Calculated properties

compound  symmetry  case  functional  remark  result  experiment
Bi2Ge2Te5  Cm, no. 8  ε_biax = +1.6% in the (100) plane, all other strains zero  MACE-MPA-0 (machine-learned potential)  -  elastic strain energy 3.776 meV atom⁻¹; average in-plane stress (tensile positive) 1.076 GPa  -
As2CaMn2  P4/nmm, no. 129  -  DFT-r2SCAN  not the ground state  enthalpy of formation -0.61 eV/atom  -
AlCrPt6  P4/mmm, no. 123  -  DFT-r2SCAN  -  V/N 14.8 Å^3/atom  -
CrH6Na3  C2/m, no. 12  -  PBEsol+DMFT  -  largest long-lived d-shell local moment in the paramagnetic state 3.272 μ_B; maximum equal-time d-shell moment 3.449 μ_B  -
Ba2SnTe3  P-3m1, no. 164  -  mBEEF  doubtful  directionally averaged hole effective mass (harmonic mean) 2.670 mₑ  -
MgMnO2  P21/m, no. 11  [100]–[010] shear strain: +2.25%  HSEsol  -  calculated bandgap energy 3.69 eV  -
ordered PbS0.2Se0.8  C2/m, no. 12  +2% (001) biaxial strain  GFN1-xTB (tight binding)  -  elastic strain energy 8.772 meV atom⁻¹; average in-plane stress (tensile positive) 2.793 GPa  -
Ca2Al2Te5  P-3m1  -  PBEsol+D3  doubtful: it includes the strain energy of another functional's geometry  enthalpy of formation -0.87 eV/atom  -
cubic LaTiO3  Pm-3m  at 16 GPa  PBEsol+DMFT  -  largest long-lived d-shell local moment in the paramagnetic state 0.175 μ_B; maximum equal-time d-shell moment 1.316 μ_B; quasiparticle mass enhancement 1.263  -
InGaAs2  P3m1  +0.8% biaxial strain in the (10-10) plane  DFT-r2SCAN  doubtful: the gap is so narrow that the bands may be crossed or inverted  calculated lowest direct bandgap 0.018 eV  unstrained Ga0.5In0.5As (alloy, F-43m): band gap 0.75 eV
PbCd2SSe2  P3m1  -  DFT-PBEsol  -  enthalpy of formation -0.52 eV/atom  -
MoNi7  P-6m2  -1% biaxial strain in the (0001) plane  PET-OMat-S (machine-learned potential)  -  V/N 11.2 Å^3/atom  -
Co4In3Li  P4/mmm, no. 123  -  PET-OMat-S (machine-learned potential)  -  V/N 14.4 Å^3/atom  -
C5FeO5  C2/c, no. 15  at p = 1.5 GPa  r2SCAN+D3(BJ)  without LO-TO splitting  top zone-centre optical mode 2169 1/cm  C5FeO5 (C2/c) at ambient pressure: highest zone-centre phonon 2116 cm⁻¹ (120 K, Raman spectroscopy)
Al5Rh4Ti  P4/mmm, no. 123  -0.75% (001) biaxial strain  PET-OMat-S (machine-learned potential)  -  elastic strain energy 1.278 meV atom⁻¹; average in-plane stress (tensile positive) -1.947 GPa  -
CaFe2O5Y  P4/mmm, no. 123  using the BaYFe2O5 cell parameters  OFR2  -  density of electronic states g(E) within roughly 0.2 eV on either side of the Fermi level 0.396 states/eV per atom; spin polarisation in the vicinity of the Fermi level -70.77 %; highest spin magnetic moment among all atomic sites 3.602 μ_B  -
Al2C2Ta  Immm, no. 71  -  DFT-HSE06  -  calculated bandgap energy 0.00 eV  -
As2CuMnY  I-4m2, no. 119  -  MS1  not the ground state  density of electronic states g(E) within roughly 0.2 eV on either side of the Fermi level 0.540 states/eV per atom; spin polarisation in the vicinity of the Fermi level -36.59 %; highest spin magnetic moment among all atomic sites 3.415 μ_B  -
Ta2WB6  R-3m  -1% uniaxial strain along [11-20]  LAK  -  density of electronic states g(E) within roughly 0.2 eV on either side of the Fermi level 0.329 states/eV per atom  -
I6InK2Sb  R3, no. 146  -  DFT-HSE06  -  electron effective mass 0.30 mₑ  -
La2MnNi3Sn4  P-4m2, no. 115  -  DFT-HSE06  not the ground state  enthalpy of formation -0.61 eV/atom  -
AgCo15Sn4  P4/mmm, no. 123  -  DFT-PBEsol  -  ρ_calc 9.856 g/cm3; average distance from each atom to its closest neighbor 2.578 angstrom; cell parameter a 3.674 angstrom; c-axis length 18.31 angstrom; average of the 12 shortest interatomic distances from the Co site 2.595 angstrom  -
AuPdSc  P4/mmm, no. 123  -  DFT-r2SCAN  -  enthalpy of formation -0.86 eV/atom  -
FMgPPb  P4/nmm, no. 129  -  DFT (LDA)  -  bulk modulus K 64 GPa  -